First-principles data

formula	symmetry	case	functional	calculated band gap Eg [eV]	expt.
LuOBr (lutetium oxybromide)	P4/nmm, no. 129	-	hybrid DFT (HSE06)	5.49	-
NaTiO(BO3)	Pnma	-	hybrid DFT (HSE06)	4.44	-
NaBa3Cl7	P63, no. 173	-	r2SCAN+rVV10	5.31	-
CuInSi2As4	I-4, no. 82	-	an optimally tuned hybrid with spin-orbit coupling	1.24	-
Bi2Te3 (bismuth telluride)	C2/m, no. 12	-	hybrid DFT (HSE06)	0.58	Bi2Te3 (tetradymite-type, R-3m): band gap 0.13 eV (300 K)
In3AsSe3	Amm2, no. 38	-	r2SCANh	1.00	-
CaSeBr	P21/c, no. 14	-	hybrid DFT (HSE06)	1.51	-
Zn4Al4Mo3O16	P63mc	-	r2SCANh	2.58	-
RbCdP	P63/mmc, no. 194	-	hybrid DFT (HSE06)	0.89	-
LaPtSb	F-43m, no. 216	-	QSGW	0.68	-
MgMoO4·H2O	P-1, no. 2	-	hybrid DFT (HSE06)	5.70	-
alpha-PbO2-type germanium dioxide	-	-	hybrid DFT (HSE06)	3.98	GeO2 (rutile, P42/mnm): band gap 4.68 eV (10 K, optical absorption)
Rb6ZnS4	P63mc, no. 186	-	r2SCAN+rVV10	2.05	-
BaMg3TiN4	I41/a, no. 88	-	hybrid DFT (HSE06)	3.47	-
RaPoO3	R3c, no. 161	-	hybrid DFT (HSE06)	3.03	-
CuGeSiP3	Cc	-	r2SCAN+rVV10	0.30	-
zinc-blende cadmium telluride	F-43m, no. 216	start: HSE06	GW (G₀W₀@HSE06)	1.91	band gap 1.44 eV (β, 300 K)
chalcopyrite magnesium silicon nitride	-	-	hybrid DFT (HSE06)	4.74	MgSiN2 (wurtzite-type superstructure, orthorhombic, Pna21): band gap 5.6 eV (powder, X-ray absorption and emission spectroscopy)
Rb2NiF6 (rubidium hexafluoronickelate(IV))	Fm-3m, no. 225	-	hybrid DFT (HSE06)	4.68	-
hexagonal barium iodide	-	-	hybrid DFT (HSE06)	3.96	-
Pb3LaO4Cl	I4mm, no. 107	-	DD-r2SCANH with spin-orbit coupling	3.54	-
IrIn3	P42/mnm	-	DFT (r2SCAN)	0.00	band gap 0 eV (metallic, no gap)
BaSn2I6	P-31m	-	r2SCAN+rVV10	2.73	-
Cu3TeI	Pmm2	-	r2SCAN+rVV10	0.44	-